Simulation summary

GFN1-xTB (tight binding) predicts that GaAs has a longitudinal wave velocity of the polycrystalline aggregate of 4.300 km s⁻¹, a vt (polycrystal) of 2.312 km s⁻¹ and an elastic Debye temperature θD of 266.0 K. As measured, it has a longitudinal speed of sound of 5.24 km/s, a transverse speed of sound of 3.35 km/s (single crystal, 300 K, piezoelectrically active shear mode) and a Debye temperature of 345 K (zincblende, 0 K, from elastic constants).
SCAN predicts that La₄Sn₂Pb (I-42d) has a DOS within ~0.4 eV of EF of 0.545 states/eV per atom.
PBE+D3 gives an isolated sheet of BiSbI₆ (R3) (2 layers) a calculated direct band gap of 2.248 eV.
PET-OMat-S (machine-learned potential) predicts that NiCuSi (F-43m) has a compression modulus of 147 GPa.
GGA-PBEsol predicts that Zr₂SiGe(010) (Pmn2₁) (14.0 Å film) has an avg. NN distance rNN of 2.609 Å, a slab thickness d between the centres of the outermost atoms of 12.28 Å and a shortest interatomic contact of 2.515 Å.
HSE03 predicts that the N_O defect in rhombohedral BaTiO₃ (16.7% N) (remark: doubtful) has a calculated widest gap in the density of states around EF of 0.385 eV. In the lab, undoped BaTiO3 (tetragonal, P4mm) shows a band gap of 3.3 eV.
HSE06@PBE predicts that ZnO(10-10) (8.5 Å film) has an ionization potential (IP) of 7.35 eV. As measured, it has an ionisation energy of 7.82 eV ((10-10) face).
RPBE predicts that the S_Cl defect in FePCl (Pmn2₁) (25% S) has a calculated widest gap in the density of states around EF of 0.280 eV and a calculated highest occupied to lowest unoccupied eigenvalue gap of 0.280 eV.
GGA-PBE predicts that a neutral N vacancy (next to 1 Ge and 2 Hf) in GeHf5N8 (I-4) (28-atom cell) has a net spin magnetisation per cell of 1 μB and a highest spin moment of any atom of 0.069 μB.
r2SCAN+D3(BJ) predicts that a sheet of β-GaSe (P63/mmc) (4 layers) has a conduction band minimum below the vacuum level of 3.90 eV. When GaSe (phase not stated) is measured, the electron affinity is 3.35 eV.
revPBE predicts that InGaNAs(11-20) (P3m1) (3.7 Å film) has a conduction band minimum below the vacuum level of 3.40 eV.
PET-OMAD-S (machine-learned potential) gives WSn₂(0001) (P6₂22) (15.0 Å film) a surface energy per unit area of 0.80 J/m2.
MACE-MPA-0 (machine-learned potential) gives Co4MnW3P4 (Pm) a mean atomic volume of 11.8 Å^3/atom.
GGA-PBE predicts that RbCd₄As₃ (P4/mmm) has a mean atomic volume of 28.1 Å^3/atom. Experimentally, RbCd4As3 (R-3m) has a volume of 26.70 Å³/atom (200 K, diffraction).
PBE+D3(BJ) gives W₃MoSe₄Te₃S (Pm) a D_calc of 9.052 g/cm^3, an avg. NN distance rNN of 2.548 Å, an a-axis length of 5.759 Å, a length of lattice vector b of 3.340 Å, a c lattice constant of 13.15 Å and a β angle of the conventional unit cell of 90.32 °.
GGA-PBEsol predicts that Na₂Se₃(110) (Cmc2₁) (5.8 Å film) has a conduction band minimum below the vacuum level of 3.25 eV.
GGA-PBEsol predicts that MgGeN₂(11-20) (P3m1) (9.6 Å film) has a conduction band minimum below the vacuum level of 4.01 eV.
DFT-LDA predicts that the Al_Ga[0] defect (next to 4 N) in Ga₂Al₂N₃P (Pmm2) (32-atom cell, from the pure elements) has an E_form of -1.75 eV.
GGA-PBE gives the (101) surface of SrCo2As2 (I4/mmm) (3.7 Å film) a work function of 4.40 eV.
vdW-DF-cx gives W₃MoSi₈(010) (Immm) (7.9 Å film) a work function of 4.51 eV.
PET-OMat-S (machine-learned potential) gives Ni₄InSb(11-20) (P-6m2) (4.2 Å film) a surface energy per unit area of 0.93 J/m2.
GGA-PBEsol predicts that the Cl_O defect (next to 1 W) in K₂TiWO₆ (Amm2) (1 in 18) has an a-axis length of 7.867 Å, a length of lattice vector b of 5.752 Å, a c lattice constant of 5.746 Å, a mean separation between the doped site and its nearest neighbour (NN) of 2.529 Å and a ΔV_atom/V_atom of 5.045 %.
GGA-PBEsol predicts that the Fe_Co[0] defect in Co₃Fe (Pm-3m) (32-atom cell) has a DOS within ~0.4 eV of EF of 1.202 states/eV per atom, a spin polarisation near the Fermi level of -35.52 %, a net spin magnetisation per cell of 58.51 μB and a highest spin moment of any atom of 2.492 μB.
GGA-PBE gives CaMnSi (P4/nmm) a DOS within ~0.2 eV of EF of 0.709 states/eV per atom, a spin polarisation near the Fermi level of -15.62 % and a highest spin moment of any atom of 2.343 μB. In experiments on CaMnSi (P4/nmm), the ordered moment is 2.84 μB (powder, for Mn, neutron diffraction).